wurtzite cadmium(II) telluride (space group P6₃mc), +1.6% biaxial strain in the (10-10) plane by B3LYP -> calculated E_g (direct) 1.510 eV; vs measured: CdTe (P63mc): band gap 1.47 eV (film, UV-Vis absorption)